ordered Mg0.2Zn0.8O (I4/mmm) / GW (G₀W₀@r2SCAN) / theoretical smallest direct gap: 4.161 eV; vs lab value: Mg0.2Zn0.8O (alloy, Fm-3m): smallest direct gap 4.73 eV (film, abstract says band gap)
KAgF6 (R-3m), at a pressure of 4.5 GPa / DD-RSH-CAM / theoretical smallest direct gap: 5.917 eV
ordered In0.5Al0.5Sb (R3m), biaxially strained by -0.75% in the (0001) plane / PBEsol / theoretical smallest direct gap: 0.430 eV
β-tellurium trioxide, biaxially strained by +1.2% in the (0001) plane / MN12-SX / theoretical smallest direct gap: 3.180 eV